TiNBr (Pmmn): theory against experiment

### Volume
| source | value | notes |
|---|---|---|
| experiment | 18.26 Å³/atom | diffraction |
| PBE | 21.12 Å³/atom | calculated |